Computed values

crystal  space group  system  expt.  functional  remark  result
Ca4ZnSi7  P-6m2  spin-orbit: if heavy  -  isotropic Eliashberg theory in r²SCAN  -  isotropic Migdal–Eliashberg critical temperature 12.5 K
InGeSiP  Pmn2_1  -  -  r²SCAN+rVV10  -  shear modulus μ 46 GPa; elastic modulus (E) 115 GPa
NOF3  R3m  -  -  rev-vdW-DF2  -  volume per atom 15.8 A^3/atom
L21 Ni2ZnGe  -  -  -  DFT-PBEsol  -  electrical resistivity of a square nanowire 8 nm wide at room temperature 29.6 μΩ-cm
Nb2SiTe4  P-1  -  -  r²SCAN+rVV10  -  ρ_calc 6.65 g/cm3; energy relative to competing phases -29 meV per atom; energy of cohesion 4.62 eV/atom
Li6BaBi2Te  R3m  -  -  HSE06+D3  -  calculated band gap 0.89 eV
RaHfSe3  P63/mmc  -  -  r²SCAN with spin-orbit coupling  -  signed inversion gap at the r2SCAN level (positive if normal, negative if inverted) -0.04 eV
Sr2Rh3Ir2B4  Fmmm  -  -  Eliashberg theory (on r²SCAN's linear response, with PBEsol's spin-orbit correction)  -  electronic heat capacity coefficient calculated with r2SCAN, after any correction for spin-orbit interaction 12.35 mJ/(mol K²); anisotropic Eliashberg Tc (r2SCAN, with any spin-orbit correction) 1.1 K; λe-ph 0.39; isotropic Migdal–Eliashberg critical temperature 0.4 K; relative spread of the superconducting gap over the Fermi surface (r2SCAN, with any SOC correction) 94 %; clean-limit London penetration depth (r2SCAN, with any spin-orbit correction) 74 nm
CdZn3Se2S2  P-4m2  wavelength: 405, thickness: 500, diameter: 20, bias: 1.2, gap: HSE06, bands: semilocal  -  HSE06, with r²SCAN's spin-orbit correction  -  calculated energy gap of the photodiode's absorbing layer 2.20 eV
Sc3GaC  Pm-3m  -  -  DFT-r2SCAN  -  compression modulus 108 GPa
(001) Ba2LaGaTeSe4 surface  Ima2  -  -  DFT-r2SCAN  -  γ_surf 0.43 J/m²
Ni4ScIn6SnO16  P2/m  -  -  r²SCANh  the magnetic order is undecided  maximum atomic magnetic moment μ_max 1.70 Bohr magnetons; magnetization 0.00 T; FM stabilisation energy against the most favourable competing order -9 meV per magnetic atom
Cu2CdWO6  Pbca  -  -  r²SCAN+U  -  compression modulus 101 GPa
KMgBr3  Cmcm  -  -  DFT-HSE06  -  calculated lowest direct bandgap 4.88 eV
Cd3Zn5Br16  C2  -  -  DFT-r2SCAN  -  volume per atom 32.7 A^3/atom
Cs3SrBiZrTe3  P21/c  -  -  DFT-r2SCAN  -  compression modulus 11 GPa
Sr2BiScO6  P21/c  -  -  DFT-r2SCAN  -  ΔEf -2.68 eV/atom
Ta8WOsSb2  Pmm2  -  -  r²SCAN+rVV10  -  shear modulus μ 104 GPa; elastic modulus (E) 269 GPa
CaY2S4  Fd-3m  -  -  r²SCAN with the gap of HSE06, with independent particles  -  k_film(193 nm) 1.49; film refractive index at 193 nm 2.41
garnet-type Li3Lu3Mo2O12  -  temperature: 300  -  Boltzmann equation in r²SCAN+U  -  average lattice thermal conductivity at room temperature (r2SCAN+U) 1.61 W m-1 K-1; r2SCAN+U BTE phonon thermal conductivity κph in the direction of poorest heat conduction at room temperature 1.61 W m-1 K-1; κL,max/κL,min at room temperature from the r²SCAN+U phonon BTE 1.00; average frequency-normalised phonon broadening at room temperature at the r2SCAN+U level 7.7 %; wave-like tunneling fraction of the lattice thermal conductivity at room temperature from the Boltzmann transport equation with r2SCAN+U 60.77 %
LaMgZnNbN4  P31  wavelength: 589  -  HSE06 with independent particles  -  absorption coefficient α at λ = 589 nm from the HSE06 band structure 0 per μm; independent-particle optical dielectric constant from the HSE06 band structure 5.92; Abbe number νd calculated with HSE06 bands 17.3
wurtzite BeTe  -  temperature: 300  -  DFT-HSE06  -  HSE06 κph(300 K) along the crystallographic c axis from the Peierls–Boltzmann equation 65.16 W m-1 K-1
Ti4Si2N7  P-3m1  -  -  DFT-r2SCAN  -  ρ_calc 4.42 g/cm3; energy relative to competing phases 61 meV per atom; energy of cohesion 6.35 eV/atom; density of states at the Fermi level 0.25 per eV per atom
delafossite CuFeO2  R-3m  -  bulk modulus = 156 GPa (3-layer polytype, powder, high-pressure XRD to 10 GPa)  r²SCAN+U  -  compression modulus 161 GPa